Simulation summary

## SrAl2TaO6 (P4/mmm), at 2 GPa
LDA+SOC results
V/N: 9.5 Å³ per atom

## HfSi3C4 (P3m1)
DFT-HSE06 results
calculated minimum direct energy gap: 1.628 eV

## CdZn2S3 (P3m1), -1.2% biaxial strain in the (0001) plane
DFT-PBE results
elastic strain energy: 2.670 meV per atom
average in-plane stress (tensile positive): -1.467 GPa

## Ni3Sn4 (C2/m)
DFT-PBEsol results
V/N: 17.5 Å³ per atom
experimental value: volume = 17.86 Å³/atom (diffraction)

## LiRh (P-6m2), -3% biaxial strain in the (0001) plane
PBE+rVV10L results
lowest optical phonon frequency at Γ (imaginary shown as negative): 179.1 1/cm

## Pr2CuO4 (I4/mmm)
DFT-PBEsol results
V/N: 12.8 Å³ per atom
experimental value: volume = 13.69 Å³/atom (diffraction)

## MgCd3S2Se2 (Amm2), biaxial ε_∥ = +1.2%, (010) plane
DFT-HSE06 results
calculated minimum direct energy gap: 2.138 eV

## BiFeO3 (R3c)
DFT (LDA) results
lattice constant a: 5.379 angstrom
c: 13.06 angstrom
density: 9.523 g/cm^3
mean NN distance: 2.001 angstrom
shortest bond length from O to its first coordination sphere: 1.910 angstrom
longest O–neighbour distance in the first coordination sphere: 1.941 angstrom
experimental value: a = 3.965 Å (rhombohedrally distorted perovskite, 300 K), density = 8.4 g/cm³

## CoNiPbS4 (Cm)
DFT-PBEsol results
D(E) averaged from about 0.2 eV below to about 0.2 eV above E_F: 0.562 states/eV per atom

## TaTiC2 (P-6m2)
DFT-PBEsol results
V/N: 11.4 Å³ per atom

## VN (P6_3/mmc), biaxially strained by -3% in the (0001) plane, cell otherwise fixed
GFN1-xTB (tight binding) results
remark: without LO-TO splitting
maximum zone-center phonon frequency (no LO-TO splitting): 412 1/cm

## NbSi4C5 (P3m1)
PET-OMAD-S (machine-learned potential) results
remark: without LO-TO splitting
maximum zone-center phonon frequency (no LO-TO splitting): 854 1/cm

## WSTe (R3m)
TASK results
harmonic mean of the directional hole effective masses: 0.698 mₑ

## LiFeP (P4/nmm), +4.5% uniaxial strain along [110]
DFT-PBEsol results
remark: doubtful
c: 5.777 angstrom
experimental value: unstrained LiFeP (tetragonal Cu2Sb type, P4/nmm): a = 3.694, c = 6.045 Å (powder X-ray diffraction)

## InTi2S4I (P4/mmm)
DFT-PBE results
D(E) averaged from about 0.2 eV below to about 0.2 eV above E_F: 0.804 states/eV per atom
VRH shear modulus G: 13.03 GPa
VRH Young's modulus: 36.12 GPa
elastic constant C11: 76.31 GPa
elastic constant C12: 63.40 GPa
elastic constant C13: 36.82 GPa

## CdZn4S5 (R3m), -1.2% biaxial strain in the (0001) plane
Stillinger-Weber (force field) results
V/N: 20.5 Å³ per atom